First-principles data

1. rock-salt VN (Fm-3m): PBEsol compression modulus 345 GPa [measured: VN (Fm-3m): bulk modulus = 268 GPa (single crystal, film, Voigt-Reuss-Hill average of measured single-crystal elastic constants)]
2. Ti4SnBiN2 (P-6m2, #187): PBEsol compression modulus 145 GPa